DFT (r2SCAN) gives the (20$\bar{1}$) surface plane of Ca$_{3}$NiGe$_{3}$ in #12 (ISPIN = 1) a work function of 2.4 eV.
r2SCAN+rVV10 predicts that orthorhombic K$_{3}$SbS$_{4}$ has a Debye mean of the sound speeds of 1.51 km/s, a highest sound speed in any direction of 4.07 km/s, a lowest sound speed in any direction of 0.48 km/s, an acoustic impedance of a polycrystal of 8.4 MRayl and a least lattice thermal conductivity at 300 K by Cahill's model of 0.35 W/(m K).
DFT (r2SCAN) predicts that Li$_{4}$WO$_{5}$ in #79 has a lattice thermal conductivity along a at 300 K by the Boltzmann equation in r2SCAN of 3.57 W/(m K), a lattice thermal conductivity along b at 300 K by the Boltzmann equation in r2SCAN of 3.57 W/(m K), a lattice thermal conductivity along c at 300 K by the Boltzmann equation in r2SCAN of 5.16 W/(m K), a free path beyond which half of the heat is carried at 300 K by the Boltzmann equation in r2SCAN of 26.0 nm, a mean lattice thermal conductivity with one isotope of each element at 300 K by the Boltzmann equation in r2SCAN of 4.12 W/(m K) and a share of the heat-carrying phonons' scattering that is by four-phonon collisions at 300 K by the Boltzmann equation in r2SCAN of 21.4 %.
DFT (r2SCAN) predicts that the (10-11) surface of Y5Ga3 in P63/mcm has a surface energy of 1.2 J/m2.
Boltzmann equation in r2SCAN, with Al's mass set to 127.6 predicts that MgAl$_{2}$Te$_{4}$ in #82 (temperature: 300, mass of: Al, mass: 127.6) has a share of the lattice thermal conductivity that is tunnelling between modes at 300 K by the Boltzmann equation in r2SCAN, with one element's mass changed of 0.85 %, a share of the heat-carrying phonons' scattering that is by four-phonon collisions at 300 K by the Boltzmann equation in r2SCAN, with one element's mass changed of 8.6 %, a free path beyond which half of the heat is carried at 300 K by the Boltzmann equation in r2SCAN, with one element's mass changed of 100.1 nm, a lattice thermal conductivity along a at 300 K by the Boltzmann equation in r2SCAN, with one element's mass changed of 3.84 W/(m K), a lattice thermal conductivity along b at 300 K by the Boltzmann equation in r2SCAN, with one element's mass changed of 3.84 W/(m K) and a lattice thermal conductivity along c at 300 K by the Boltzmann equation in r2SCAN, with one element's mass changed of 5.57 W/(m K).
DFT (r2SCAN) gives ZrNb$_{4}$C$_{4}$ in #87 a magnetic moment of 0.0 μB/atom.
DFT (r2SCAN) gives the (111) surface plane of LiTiIrAl in #216 a surface energy of 1.6 J/m2.
DFT (r2SCAN) gives ScNiH4 in Cmc21 a magnetic moment of 0.0 μB/atom.
DFT (r2SCAN) gives the (100) surface plane of Pr$_{2}$SeS$_{2}$ in #62 (remark: 4f levels left out) an ionization potential of 6.0 eV.
Measurements on MgZn2Se3 (alloy, P63mc) find a thermal conductivity of 2.287 W/(m K) (295 K, photopyroelectric calorimetry). Boltzmann equation in r2SCAN+rVV10 predicts that MgZn$_{2}$Se$_{3}$ in #44 has a share of the lattice thermal conductivity that is tunnelling between modes at 300 K by the Boltzmann equation in r2SCAN of 0.80 %, a ratio of the best direction's lattice thermal conductivity to the worst's at 300 K by the Boltzmann equation in r2SCAN of 1.16, a lattice thermal conductivity in its worst direction at 300 K by the Boltzmann equation in r2SCAN of 12.81 W/(m K), a mean width of the phonons, as a share of their frequency, at 300 K by the Boltzmann equation in r2SCAN of 0.90 % and a mean lattice thermal conductivity at 300 K by the Boltzmann equation in r2SCAN of 13.51 W/(m K).
Measurements on CaO (Fm-3m) find a thermal conductivity of 14 W/(m K) (ceramic, pore-free) and a thermal conductivity of 27 W/(m K) (300 K). hybrid DFT (HSE06) gives rock-salt CaO in Fm-3m a lattice thermal conductivity along a at 300 K by the Boltzmann equation in HSE06 of 25.48 W/(m K), a lattice thermal conductivity along b at 300 K by the Boltzmann equation in HSE06 of 25.48 W/(m K), a lattice thermal conductivity along c at 300 K by the Boltzmann equation in HSE06 of 25.48 W/(m K), a free path beyond which half of the heat is carried at 300 K by the Boltzmann equation in HSE06 of 32.2 nm, a mean lattice thermal conductivity with one isotope of each element at 300 K by the Boltzmann equation in HSE06 of 26.42 W/(m K) and a share of the heat-carrying phonons' scattering that is by four-phonon collisions at 300 K by the Boltzmann equation in HSE06 of 10.4 %.
DFT (r2SCAN) predicts that Zn$_{3}$ScAlO$_{6}$ in #160 has a volume of 11 Å³/atom.
r2SCAN+rVV10 predicts that BiIn$_{4}$Se$_{3}$ in #139 has a bulk modulus of 58 GPa.
DFT (r2SCAN) gives the (001) surface plane of BaLaBi in #139 a work function of 1.8 eV.
phonons at Γ and the response to a field (r2SCAN+rVV10) gives NaSbI$_{4}$ in #12 a static permittivity, as AMSET was given it of 43.6 and a polar phonon's effective energy of 18 meV.
r2SCAN, from the optical spectrum gives BaPd$_{2}$In$_{3}$ in #191 a plasma energy of the free electrons of 5.75 eV.